At the HSE06 level, Cd substituting for Zn (site 1 of 3) in Sc2Zn3O6 (R3m) (1 in 9) shows a calculated largest energy gap near the Fermi level of 3.671 eV and a calculated ε(lowest unoccupied) − ε(highest occupied) of 3.671 eV. According to PET-OMat-S (machine-learned potential), Ca₂IrRhZn₄ (Amm2, no. 38) has a K0 of 44 GPa. At the PBEsol level, a neutral As vacancy in niccolite (NiAs) (Ni-rich case, periodic cell with 32 atoms) shows an E_f of 1.02 eV. At the r2SCAN level, a neutral Te vacancy in Sc₆PtTe₂ (P31m, no. 157) (periodic cell with 27 atoms) shows an average nearest-neighbor outward relaxation at the defect site of 0.025 Å and a largest displacement magnitude among host-lattice atoms of 0.195 Å. According to PBEsol, Ta substituting for Ti (site 1 of 3) in ZrTi3Pt4Si4 (Pm) (1 in 6) has a DOS within ~0.4 eV of EF of 0.452 states/eV per atom. At the r²SCAN+D3(BJ) level, a substitutional Bi impurity at the Nb site in TaNbMo₂S₈ (Pmm2, no. 25) (substitution level 1/4) shows a DOS within ~0.4 eV of EF of 0.213 states/eV per atom. At the HSE12s+SOC level, SrPt₂InSb (P2₁/m, no. 11) shows a DOS within ~0.2 eV of EF of 0.440 states/eV per atom. At the r2SCAN level, La substituting for Np in NpH3 (P-3m1) (1 in 12) shows a DOS within ~0.4 eV of EF of 0.323 states/eV per atom, a near-EF spin polarization of 6.22 %, a total spin moment per cell of 3.819 μ_B and a maximum spin magnetic moment on a single atom of 3.667 μ_B. At the r²SCAN+SOC level, a (110) slab of TaRu₃Al₂ (P4/mmm, no. 123) (t_film = 6.5 Å) shows a work function of 4.77 eV. At the SevenNet-l3i5 (machine-learned potential) level, Cd4FeOTe4 (I-4) shows a GH of 10.23 GPa, a Hill-averaged Young's modulus of 27.96 GPa, a C11 of 45.25 GPa, a C12 of 28.12 GPa, a C13 of 31.16 GPa and a C33 of 43.35 GPa. According to r2SCAN, a neutral Ta vacancy (next to 12 Co, 3 Ta and 1 W) in Ta2NbWCo8 (P3m1) (36-atom cell) has an average nearest-neighbor outward relaxation at the defect site of -0.048 Å and a largest displacement magnitude among host-lattice atoms of 0.204 Å. At the vdW-DF-cx level, LaIrPtSi₂ (P4/nmm, no. 129) (remark: doubtful: it includes the strain energy of another functional's geometry) shows a heat of formation of -1.10 eV/atom. According to LDA, a neutral Y vacancy (site 2 of 3) in Y5CS5 (P-1) (33-atom cell, from the pure elements) (remark: doubtful: it includes the strain energy of another functional's geometry) has an E_f of 4.57 eV. According to r2SCAN, CaFe₂Ni₃ (P6/mmm, no. 191) has a DOS within ~0.4 eV of EF of 0.516 states/eV per atom, a near-EF spin polarization of -49.24 % and a maximum spin magnetic moment on a single atom of 3.023 μ_B. At the HSE06 level, Hf₆In₂N (P-3m1, no. 164) shows a DOS within ~0.2 eV of EF of 0.625 states/eV per atom. According to r2SCAN, a (10-10) slab of Sr₂Mg₆Sn₃ (P-62m, no. 189) (t_film = 7.5 Å) has a specific surface energy of 0.65 J/m^2. According to BLYP, the (10-10) surface of MgAu2AgAl2 (P-3m1) (11.6 Å film) (remark: doubtful: it includes the strain energy of another functional's geometry) has a specific surface energy of 0.59 J/m^2. At the WC level, Fe substituting for Zn in Ba2ZnO3 (C2/c) (1 in 4) shows a calculated ε(lowest unoccupied) − ε(highest occupied) of 0.206 eV. At the PET-OMat-S (machine-learned potential) level, Ti₆CoRu₇Al₂ (C2, no. 5) shows a V/N of 14.2 Å3/atom. According to LDA, Sc₂AlN₃ (I4/mmm, no. 139) (remark: doubtful: the gap is so narrow that the bands may be crossed or inverted) has a calculated energy gap of 0.06 eV. At the HSE06 level, a (110) slab of TiAu₂Al (Fm-3m, no. 225) (t_film = 4.5 Å) shows a calculated energy gap of 0.00 eV. At the PBEsol level, the (001) surface of LiLaGe2 (Pnma) (16.2 Å film) shows a specific surface energy of 1.09 J/m^2. According to PBEsol+D3(BJ), an isolated sheet of ε-InSe (2 monolayers) has a directionally averaged hole effective mass (harmonic mean) of 2.383 m_0. At the HSE06 level, GdBiO₃ (Cm, no. 8) shows a calculated largest energy gap near the Fermi level of 4.012 eV, a calculated ε(lowest unoccupied) − ε(highest occupied) of 4.012 eV and a maximum spin magnetic moment on a single atom of 6.914 μ_B. As measured, GdBiO3 (fluorite-type cubic, Fm-3m) has a band gap of 2.25 eV (powder, UV-Vis diffuse reflectance).